Calculated properties

We ran r2SCAN on Ca4AuSb3 (space group P-31m) and found that its mean atomic volume is 32.8 Å3/atom. We ran r2SCAN on MnHf3N3 (space group P4/nmm) and found that its mean atomic volume is 12.0 Å3/atom. When CaAg2HfO4 (space group C2/c) is calculated with r2SCAN, the mean atomic volume is 15.3 Å3/atom. We ran r2SCAN on CaSn2Se4F2 (space group R-3m) and found that its mean atomic volume is 23.3 Å3/atom. We ran r2SCAN on GaTiN2 (space group P3m1) and found that its mean atomic volume is 10.5 Å3/atom. When La7B (space group R-3) is calculated with r2SCAN, the mean atomic volume is 34.7 Å3/atom. When BaSb2Te4 (space group Fdd2) (NSP calculation) is calculated with HSEsol, the mean atomic volume is 35.0 Å3/atom. We ran r2SCAN+rVV10 on Cu2TiSeO6 (space group P6322) and found that its mean atomic volume is 11.0 Å3/atom. When YPtCrO5 (space group P-1) is calculated with r2SCAN+U, the mean atomic volume is 10.9 Å3/atom. When MgSn3As2Br2 (space group R-3m) is calculated with r2SCAN+rVV10, the mean atomic volume is 26.5 Å3/atom. When Y3MgSn2 (space group P312) is calculated with r2SCAN, the mean atomic volume is 26.7 Å3/atom. When 1T-Sc2CCl2 is calculated with r2SCAN+rVV10, the mean atomic volume is 18.0 Å3/atom. We ran r2SCAN+rVV10 on Ge2WO7 (space group P21/c) and found that its mean atomic volume is 10.4 Å3/atom. When CaCrN2 (space group Fdd2) is calculated with r2SCAN, the mean atomic volume is 12.9 Å3/atom. We ran r2SCAN on LiFeAlH6 (space group P312) and found that its mean atomic volume is 9.6 Å3/atom. We ran r2SCAN on RuSi2O6 (space group P21) and found that its mean atomic volume is 12.3 Å3/atom. We ran r2SCAN on Co3Ni3Cu (space group Pmma) and found that its mean atomic volume is 10.8 Å3/atom. We ran r2SCAN+U+rVV10 on CrSnF7 (space group Imma) and found that its mean atomic volume is 14.4 Å3/atom. When BeTe (space group P42/mnm) is calculated with r2SCAN+rVV10, the mean atomic volume is 23.5 Å3/atom. When RuSi3 (space group Cmce) is calculated with r2SCAN, the mean atomic volume is 15.1 Å3/atom. We ran r2SCAN on Mo4CH2 (space group Pbam) and found that its mean atomic volume is 10.3 Å3/atom. As measured, GeS2 (I-42d) has a volume of 22.88 Å³/atom (diffraction). We ran r2SCAN+rVV10 on GeS2 (space group P42/nmc) and found that its mean atomic volume is 22.2 Å3/atom. We ran r2SCAN on Sc3O5 (space group C2/m) and found that its mean atomic volume is 11.1 Å3/atom. Experiment gives AlPO4 (P3121) a volume of 12.89 Å³/atom (diffraction). When AlPO4 (space group P42/m) is calculated with r2SCAN+rVV10, the mean atomic volume is 11.9 Å3/atom.